First-principles data

According to SevenNet-l3i5 (machine-learned potential), RuHf₂N₃ (P-3m1) has an E_form of -1.0 eV per atom. According to MACE-MPA-0 (machine-learned potential), rutile VO2 (P42/mnm) (+2% biaxial strain in the (001) plane) has an elastic strain energy of 5.134 meV atom⁻¹ and an average of the two in-plane principal stresses (tension taken as positive) of 3.021 GPa. At the rigid-ion Morse (force field) level, ZnCoO₂ (Cm) shows an atomic volume of 12 A^3/atom. According to PBEsol, LiErSe2 (R-3m) (remark: doubtful) has an electronic density of states near the Fermi level (within about 0.2 eV) of 0.960 states/eV per atom and a spin polarization near the Fermi level of -77.85 %. According to PBE, TiSiO4 (P-6m2) (+0.5% uniaxial strain along [11-20]) has a calculated energy band gap of 3.8 eV. At the rev-vdW-DF2 level, Bi₂SiWO₈ (Pm) shows an E_form of -2.0 eV per atom. According to MACE-MPA-0 (machine-learned potential), SnSi₂ (C2/m) (-1% uniaxial strain along [001]) has an elastic strain energy of 0.610 meV atom⁻¹ and a stress along the uniaxial loading direction (positive for tension) of -0.805 GPa. At the PET-MAD-S 1.6 (machine-learned potential) level, NbTaO₅ (Pm) shows an atomic volume of 14 A^3/atom. At the PBEsol level, ordered Hf₀.₇₅Zr₀.₂₅O₂ (P-42m) (-0.5% biaxial strain in the (001) plane) shows an elastic strain energy of 1.165 meV atom⁻¹ and an average of the two in-plane principal stresses (tension taken as positive) of -3.064 GPa. According to PET-MAD-S 1.6+D3(BJ) (machine-learned potential), ZnCd₂Te₃ (Cc) has a relative energy vs. Imm2 ordering of -1.631 meV atom⁻¹. According to rSCAN, tetragonal tungsten trioxide (P4/ncc) (remark: doubtful: it includes the strain energy of another functional's geometry) has an E_form of -2.3 eV per atom. Experiment gives WO3 (monoclinic, P21/c) a formation enthalpy of -842.7 kJ/mol (298 K). At the r²SCAN+rVV10 level, AuNaSe (P4/nmm) (remark: without LO-TO splitting) shows a maximum zone-center phonon frequency (no LO-TO splitting) of 180 cm^-1. According to PBE, a 2D sheet of MoO₃ (molybdenum trioxide) (+0.75% biaxial strain in its plane) has an average electron effective mass of 0.74 m_0. At the PBEsol level, SnZrC₂ (P-4m2) shows a calculated smallest valence-to-conduction band gap at the same k-point of 0.555 eV. According to GFN1-xTB (tight binding), ordered W₀.₅Mo₀.₅S₂ (P-3m1) (+1% biaxial strain in the (0001) plane) has an elastic strain energy of 2.270 meV atom⁻¹ and an average of the two in-plane principal stresses (tension taken as positive) of 2.059 GPa. At the PBEsol0 level, B1 aluminum nitride shows a calculated smallest valence-to-conduction band gap at the same k-point of 7.859 eV. Experiment gives AlN (F-43m) a smallest direct gap of 5.93 eV (film, spectroscopic ellipsometry). According to PBE, ordered In₀.₇₅Ga₀.₂₅Se (I422) (-1.2% biaxial strain in the (110) plane) has an elastic strain energy of 1.452 meV atom⁻¹ and an average of the two in-plane principal stresses (tension taken as positive) of -0.700 GPa. At the PBEsol level, Pd₆FeMn (P4/mmm) (remark: doubtful: it includes the strain energy of another functional's geometry) shows an E_form of -0.1 eV per atom. At the HSE06 level, TiO₂ (titanium dioxide) (Fd-3m) (-1.6% uniaxial strain along [001]) shows a calculated energy band gap of 4.7 eV. Measurements on unstrained TiO2 (phase not stated) find a band gap of 3.03 eV (0 K, direct). At the PBEsol level, ordered Cd₀.₈Hg₀.₂S (P3m1) (+0.8% uniaxial strain along [0001]) shows an average electron effective mass of 0.08 m_0. At the SCAN level, B2 NiAl shows an electronic density of states near the Fermi level (within about 0.2 eV) of 0.403 states/eV per atom and an average Fermi velocity of 7.483 10⁵ m/s. According to r2SCAN, TaAs (P63/mmc) has an electronic density of states near the Fermi level (within about 0.2 eV) of 0.321 states/eV per atom, an average Fermi velocity of 3.525 10⁵ m/s, a shear modulus (VRH average) of 104.1 GPa, an E_Hill of 262.2 GPa, a structural energy difference relative to the I41md form of 104.9 meV atom⁻¹ and a Poisson's ratio (Voigt–Reuss–Hill average) of 0.259. According to rSCAN, MoHfCN (P3m1) has an atomic volume of 11 A^3/atom. At the PET-MAD-S 1.6 (machine-learned potential) level, CdSiN₂ (R3m) shows a softest optical mode frequency at q = 0 (negative if unstable) of 126.3 cm^-1.